First-principles data

At the AM05 level, a (010) slab of SrMgAgAl$_{2}$ (Imm2) (6.8 Å thick) shows a WF of 3.0 eV.
According to HSE06, Cu3NiSe4 (P-43m) has an E$_{f}$ of -0.1 eV/atom.
At the SCAN+rVV10 level, a (10-11) slab of Ir$_{4}$Ni (R-3m) (9.3 Å thick) (remark: doubtful: it includes the strain energy of another functional's geometry) shows a surface energy γ of 3.4 J/m².
According to PBEsol, a (010) slab of Pb$_{6}$Se$_{5}$ (C2/m) (12.6 Å thick) has a surface energy γ of 0.4 J/m².
At the vdW-DF-C09 level, kingstonite (Rh$_{3}$S$_{4}$) shows a density of electronic states g(E) within roughly 0.4 eV on either side of the Fermi level of 0.291 states/eV per atom.
According to HSE12s, the (100) surface of Ra2TeF2 (I4/mmm) (4.4 Å film) has a conduction band minimum below the vacuum level of 1.5 eV.
According to r2SCAN, Pt$_{\mathrm{Co}}$ (site 3 of 5) in Co$_{5}$Pd$_{4}$Ni (P3m1) (5% Pt-doped) has a density of electronic states g(E) within roughly 0.4 eV on either side of the Fermi level of 0.879 states/eV per atom, a spin polarization ratio near the Fermi energy of -67.51 %, a net spin magnetization integrated over the cell of 45.69 Bohr magnetons and a largest local magnetic moment (spin contribution) of 2.166 Bohr magnetons.
At the r2SCAN level, a (11-20) slab of RuIr (P-6m2) (4.1 Å thick) shows a density of electronic states g(E) within roughly 0.2 eV on either side of the Fermi level of 1.638 states/eV per atom.
According to PBEsol, a thin (101)-oriented layer of Ti$_{5}$Sb$_{3}$ (around 7 angstroms thick, outermost titanium swapped out for hafnium) has a density of electronic states g(E) within roughly 0.2 eV on either side of the Fermi level of 1.052 states/eV per atom.
According to PET-OMat-S (machine-learned potential), Pd substituting for Co in Nb3Mo3CoAl (R3) (1 in 4) has a substitutional energy of -0.3 eV.
At the BEEF-vdW level, BaLa$_{3}$Ag$_{4}$ (P4/mmm) shows a density of electronic states g(E) within roughly 0.4 eV on either side of the Fermi level of 1.094 states/eV per atom.
At the r2SCAN level, NbRu$_{3}$ (I4/mmm) shows a cell length a of 3.856 Å and a lattice parameter c of 7.831 Å.
At the HSE06 level, neutral Vac$_{\mathrm{N}}$ (site 2 of 5) in ordered Ga$_{0.125}$Al$_{0.875}$N (Fmm2) (supercell of 64 atoms) shows an avg. 1NN radial relaxation around the defect (+ outward, − inward) of -0.018 Å and a largest displacement of a host atom of 0.181 Å.
At the optB88-vdW level, neutral Te$_{\mathrm{i}}$ in Sn$_{2}$BiSb$_{3}$Te$_{8}$ (Cm) (vs. pure elements, 42 atoms/cell) (remark: doubtful: it includes the strain energy of another functional's geometry) shows a defect formation energy of 1.7 eV.
At the PBEsol level, neutral Vac$_{\mathrm{Zr}}$ in Zr$_{2}$BTe (P6$_{3}$/mmc) (supercell of 32 atoms) shows a density of electronic states g(E) within roughly 0.4 eV on either side of the Fermi level of 0.491 states/eV per atom.
According to LDA, neutral Vac$_{\mathrm{Te}}$ in ordered MgS$_{0.5}$Te$_{0.5}$ (R3m) (vs. pure elements, 64 atoms/cell) (remark: doubtful: it includes the strain energy of another functional's geometry) has a defect formation energy of 2.8 eV.
According to rev-vdW-DF2, a (010) slab of Si$_{2}$GeN$_{4}$ (P2$_{1}$/m) (7.4 Å thick) has a conduction band minimum below the vacuum level of 5.0 eV.
According to r2SCAN, CaRhIrSn$_{2}$ (P4/nmm) has an average volume per atom of 22 Å³/atom.
According to LDA, Cu$_{2}$Sb$_{2}$Se$_{5}$ (C2/m) has a density of electronic states g(E) within roughly 0.2 eV on either side of the Fermi level of 0.555 states/eV per atom.
According to mBJ, Ag$_{\mathrm{Cd}}$ in CdSnPSb (Cc) (25% Ag-doped) has a computed largest eigenvalue gap in the neighborhood of the Fermi level of 0.371 eV and a computed HOMO-LUMO gap of 0.000 eV.
According to PBEsol, a (100) slab of FrPbBi (Imm2) (10.3 Å thick) has an ionization energy of 3.1 eV.
According to PBEsol, a (010) slab of Sc$_{3}$In$_{2}$Se$_{6}$ (C2/m) (11.5 Å thick) has a density of electronic states g(E) within roughly 0.2 eV on either side of the Fermi level of 0.301 states/eV per atom.
According to r2SCAN+rVV10, a (101) slab of IrCoGe$_{4}$ (P4/mmm) (13.3 Å thick) has a density of electronic states g(E) within roughly 0.2 eV on either side of the Fermi level of 0.430 states/eV per atom.
According to PBEsol, Ba$_{2}$IrCuS$_{4}$O$_{2}$ (C2/m) has an E$_{f}$ of -1.2 eV/atom.
At the optPBE-vdW level, the (10-10) surface of SrTe (P63/mmc) (11.9 Å film) shows a conduction band minimum below the vacuum level of 3.4 eV. In the lab, SrTe (Fm-3m) shows an electron affinity of 2.4 eV (temperature dependence of conductivity and thermionic emission).
According to r2SCAN, the (001) surface of Pt4Cu5 (I4/mmm) (7.6 Å film) has a WF of 5.2 eV.
At the r2SCAN level, Sr$_{\mathrm{Ba}}$ (site 2 of 2) in Ba$_{2}$NiP (R3m) (1 out of 14) shows a density of electronic states g(E) within roughly 0.4 eV on either side of the Fermi level of 0.603 states/eV per atom.
According to optPBE-vdW, Ag substituting for Ni in Zr2PdNiCu2In2 (P-4m2) (1 in 4) has a density of electronic states g(E) within roughly 0.4 eV on either side of the Fermi level of 0.385 states/eV per atom.
According to PBEsol, N substituting for O (4-fold site) in KSbP2O8 (R-3) (1 in 32) has a substitutional energy of 5.7 eV.
According to rev-vdW-DF2, Mo3VTe2Se6 (Pm) has an E$_{f}$ of -0.6 eV/atom.
At the PBEsol level, Ti$_{\mathrm{Nb}}$ (next to 8 Nb) in Nb$_{3}$Rh (P4/mmm) (1 out of 24) shows a substitutional energy of 0.0 eV.
At the HSE06 level, Ga substituting for Sc (site 1 of 3) in Y2Sc3InN6 (Pm) (1 in 6) shows a computed largest eigenvalue gap in the neighborhood of the Fermi level of 1.895 eV and a computed HOMO-LUMO gap of 1.895 eV.